Calculated properties

CaHOBr in P63mc by HSE12 -> calculated lowest direct band-gap energy E_dir 6.183 eV, harmonic average of the effective mass of holes over crystal directions 1.024 m₀
intermetallic YLuBi2 in P4/mmm by HSE06 hybrid DFT -> calculated band gap 0.00 eV
ordered Zn0.375Hg0.625Se0.5Te0.5 in P3m1, Cm ordered phase, 50% dissimilar pairs by HSE06 hybrid DFT (remark: doubtful: it includes the strain energy of another functional's geometry) -> energy per atom referenced to the Cm-ordered phase with 58% unlike pairs -7.383 meV/atom
1T-PdS2 in P-3m1 by r2SCAN+D3(BJ) -> bulk modulus B 53 GPa
lithium indium bismuth chloride (Li2InBiCl6) in R-3 by DFT (PBEsol) -> volume 27.8 Å3/atom
intermetallic HfZrNi2Au in Cmmm, +2% (001) biaxial strain by r2SCAN meta-GGA -> longest Hf–neighbour distance in the first coordination sphere 2.661 Å, strain perpendicular to the (001) plane -2.234 %
Cu2CdSnSe4 in Ama2 by PET-OMAD-S (machine-learned potential) -> volume 24.0 Å3/atom [observed: Cu2CdSnSe4 (I-42m): volume = 24.26 Å³/atom (diffraction)]
lanthanum iron oxide (La2FeO4) in I4/mmm by rMS-RPBEl -> N(E) within ~0.2 eV of EF 0.267 states/eV per atom, spin polarization near EF -54.00 %, maximum site-projected spin moment 3.051 μ_B
intermetallic Ni2AuIn in P4/mmm by MACE-MPA-0 (machine-learned potential) -> elastic modulus C44 83.24 GPa, Poisson's ratio νH in the Hill approximation 0.334, isotropic aggregate VP 4.123 km/s, transverse wave speed cT in a polycrystalline solid 2.057 km/s, Debye temperature from elastic constants 279.3 K
Pd2SSe in P-4m2 by r2SCAN meta-GGA -> ρ_calc 6.619 g/cm³, average nearest-neighbour interatomic distance 2.370 Å, lattice parameter a 3.583 Å, unit-cell edge length c 6.329 Å, average nearest-neighbor distance at the 4-coordinate Pd site 2.391 Å
C24H28N2O4 in C2/c, at 2 GPa by HSE06+D3(BJ) -> electron effective mass m* 1.34 m₀
Co3BiO8 in R-3m, at 20 GPa by r2SCAN meta-GGA -> reflectance R at λ = 589 nm 28.30 %, refractive index n (λ = 589 nm) 3.259, absorption index k at 589 nm 0.206, refractive index n (λ = 193 nm) 0.940, absorption index k at 193 nm 1.560